Simulation summary

[rev-vdW-DF2] Ca3W2O3N4 (Cmc21): calculated band gap = 1.4 eV
[an optimally tuned hybrid with spin-orbit coupling] SrCsAsO3 (P213): calculated band gap = 6.6 eV
[hybrid DFT (HSE06)] Sn2PdTl2Cs2Te9 (P4/mbm): calculated band gap = 1.3 eV
[r²SCANh] orthorhombic CuSrO2: calculated band gap = 2.7 eV [experimental value: optical gap = 1.42 eV (roughly, for light polarised along the Cu–O chains, at 300 K, by optical absorption and photoreflectance, on a single crystal)]
[hybrid DFT (HSE06)] schafarzikite-type ZnSb2O4: calculated band gap = 3.5 eV
[DFT (r2SCAN)] DyNaF4 (P3) (remark: 4f levels left out): calculated band gap = 8.3 eV
[r²SCAN+rVV10] BaPbTe (P4/nmm): calculated band gap = 0.0 eV
[DD-RSH-CAM with spin-orbit coupling] Ga2MgS4 (Fd-3m): calculated band gap = 2.9 eV
[hybrid DFT (HSE06)] MgBaSi (P4/nmm): calculated band gap = 0.0 eV
[hybrid DFT (HSE06)] MgLiAs (F-43m): calculated band gap = 1.9 eV
[r²SCAN+U] SnWO4 (P2/c): calculated band gap = 2.5 eV [experimental value: SnWO4 (β, cubic, P213): band gap = 2.6 eV]
[G0W0 with spin-orbit coupling] HgGe3Si4As2 (C2): calculated band gap = 1.2 eV
[hybrid DFT (HSE06)] Al3BC (P3m1): calculated band gap = 0.0 eV
[r²SCAN+rVV10] HoLiSe2 (R-3m) (remark: 4f levels left out): calculated band gap = 1.9 eV
[G0W0 with spin-orbit coupling] Pb3Na2Cl8 (C2/m): calculated band gap = 5.1 eV
[evGW0] rutile GeO2: calculated band gap = 4.7 eV [experimental value: band gap = 4.68 eV (rutile)]